formula, symmetry, system, method, V/N [Å³ per atom], expt.
ordered Sn1.5Ge0.5SiN4, Pm, under biaxial strain of +1.2% in the (001) plane, MACE-MPA-0 (machine-learned potential), 14, -
fcc platinum, -, -, DFT-PBE, 16, volume = 15.08 Å³/atom (diffraction)
Li2ClF, P4/mmm, uniaxially strained by -1.5% along [100], PBE+D3(BJ), 12, -
Pb3SnSe4, P4/mmm, -, MACE-MPA-0 (machine-learned potential), 30, -
FeNiSb6, C2/m, -, DFT-PBE, 24, -
In7NP3As3, Imm2, under biaxial strain of +0.75% in the (001) plane, SevenNet-l3i5+D3(BJ) (machine-learned potential), 25, -
CoFePd3Ni3, P-4m2, -, SevenNet-l3i5 (machine-learned potential), 13, -
MoGeSi, I4mm, uniaxially strained by +1.5% along [001], DFT (LDA), 14, -
Rh2O3, R-3c, -, SevenNet-0+D3(BJ) (machine-learned potential), 11, -
ordered Ba0.5Sr0.5F2, P4/mmm, under biaxial strain of +1% in the (100) plane, PBE+D3(BJ), 19, -
SnO2 (tin(IV) oxide), P3_221, -, MS2, 17, SnO2 (P42/mnm): volume = 11.92 Å³/atom (diffraction)
rhombohedral Sb, R-3m, -, PET-OMAD-S (machine-learned potential), 30, "volume = 29.96 Å³/atom (4 K, diffraction)"
InBi (indium monobismuthide), P4/nmm, -, PET-OMat-S (machine-learned potential), 31, volume = 29.88 Å³/atom (diffraction)
Ni2In-type MnNiGe, -, uniaxially strained by +1.5% along [1-100], MACE-MPA-0 (machine-learned potential), 13, -
Ga2Al2N3As, P3m1, +2% uniaxial strain along [11-20], PBEsol+D3, 13, -
Ag3Cd, P6_3/mmc, uniaxially strained by +1% along [11-20], PET-OMat-S (machine-learned potential), 19, -
Tm4MgHgS8, F-43m, -, DFT (LDA), 23, -
B1 zirconium(III) nitride, -, uniaxially strained by -1.6% along [001], DFT-PBE, 12, unstrained ZrN (Fm-3m): volume = 11.99 Å³/atom (diffraction)
ordered Sn0.5Si0.5Pb2, P3m1, 4.5 GPa, DFT-PBE, 34, -
Ta3Ge4Si2, C222, uniaxially strained by +2% along [001], PET-MAD-S 1.6 (machine-learned potential), 16, -
CrOsO6, P4/mbm, under biaxial strain of +0.5% in the (001) plane, PET-OMat-S (machine-learned potential), 13, -
RhAuCu2Zn4, Pmmm, -, DFT-PBE, 14, -
GaB5N4As2, Amm2, -, GFN1-xTB (tight binding), 12, -
GaAlO3, R-3c, -, DFT-PBE, 10, -
ordered PbS0.5Se0.5, R-3m, under biaxial strain of +1.5% in the (0001) plane, DFT-PBE, 29, -
B4NPAs2, Pmm2, -, GFN1-xTB (tight binding), 14, -
demicheleite-(Cl) (bismuth thiochloride), Pnma, uniaxially strained by -1.5% along [010], DFT (LDA), 24, unstrained BiSCl (Pnma): volume = 25.33 Å³/atom (diffraction)
PdPtTe2, P-3m1, -, PET-OMat-S (machine-learned potential), 22, -
PtNiCuAl3, P4mm, -, PET-OMat-S (machine-learned potential), 13, -
LuGa2AlO6, Cm, -, DFT-PBEsol, 11, -
TiSiO4 (titanium orthosilicate), P2, under biaxial strain of -1.5% in the (001) plane, DFT-PBEsol, 15, -
ordered CoGe0.25Si0.75, P2_1, uniaxially strained by +1.5% along [001], DFT-PBEsol, 11, -